Computed values

| Compound | Space group | System | Functional | Remark | Result | measured |
|---|---|---|---|---|---|---|
| TiHfPb2O6 | #25 | - | r2SCAN | doubtful | electron band mass 1.25 m0 | - |
| α-cristobalite-like CO2 | #92 | (001)-plane biaxial strain: -2.4% | GW (G0W0 from PBE) | - | calculated band gap 9.72 eV | - |
| Al2YLaO6 | #164 | - | HSE06@PBE | - | calculated band gap 5.33 eV | - |
| GeSi5 | #10 | at 3 GPa | LDA | - | calculated band gap 0.40 eV | - |
| Y2O2Se | #164 | uniaxial [0001] strain of +2% | SevenNet-l3i5 (machine-learned potential) | - | atomic volume 17.8 Å^3/atom | - |
| alpha-CaAlF5 | C2/c | - | PBE | doubtful | directionally averaged hole effective mass (harmonic mean) 5.046 m0 | - |
| ZrGeN2 | #123 | - | PBEsol | - | electronic DOS in a window of about ±0.2 eV centered on the Fermi energy 0.393 states/eV per atom; avg. Fermi velocity vF 7.014 10⁵ m/s | - |
| SnPbSTe | #59 | uniaxial [001] strain of -1.2% | PET-OMat-S (machine-learned potential) | - | softest optical mode frequency at q = 0 (negative if unstable) -42.79 cm-1 | - |
| SiGe | #156 | - | PET-OMAD-S (machine-learned potential) | without LO-TO splitting | highest-frequency Γ mode without LO–TO splitting 460 cm-1 | Si0.5Ge0.5 (diamond-type random alloy, Fd-3m): highest zone-centre phonon 490 cm⁻¹ (film, 300 K, Raman scattering) |
| cubic perovskite PbMoO3 | Pm-3m | - | PBEsol | - | atomic volume 12.6 Å^3/atom | - |
| AgMo | #65 | (100)-plane biaxial strain: -1% | r2SCAN | - | atomic volume 16.1 Å^3/atom | - |
| Nb2TiCN2 | #107 | - | MACE-MPA-0 (machine-learned potential) | - | ΔHf -1.10 eV per atom | - |
| CdGeCO | #156 | cell parameters taken from SnGeCO | PBEsol | - | electronic DOS in a window of about ±0.2 eV centered on the Fermi energy 0.510 states/eV per atom; avg. Fermi velocity vF 3.904 10⁵ m/s | - |
| GeSb2S2Te2 | #160 | (0001)-plane biaxial strain: +3% | rev-vdW-DF2 | - | unit-cell parameter a 4.196 Å; unit-cell edge length c 38.14 Å; density 5.443 g/cm^3; mean NN distance 2.862 Å; minimum first-shell coordination distance d_min of Te 2.982 Å; distance from Te to its farthest first-shell neighbor 3.298 Å | - |
| SnGe7SSe7 | #6 | - | HSE06@PBE | - | calculated band gap 1.21 eV | - |
| ZrGeTe | #129 | +2.4% strain along [001], no Poisson relaxation | PBE+D3(BJ) | - | calculated band gap 0.00 eV | unstrained ZrGeTe (tetragonal ZrSiS-type (PbFCl-type), P4/nmm): band gap 0 eV (metallic, no gap) |